DFT results

GW (G0W0 from r2SCAN) run on InGaZnO4 in R3m, at 10 GPa finished: calculated Eg^dir = 3.482 eV; vs lab value: InGaZnO4 (R-3m) at ambient pressure: band gap 3.27 eV (powder, optical gap)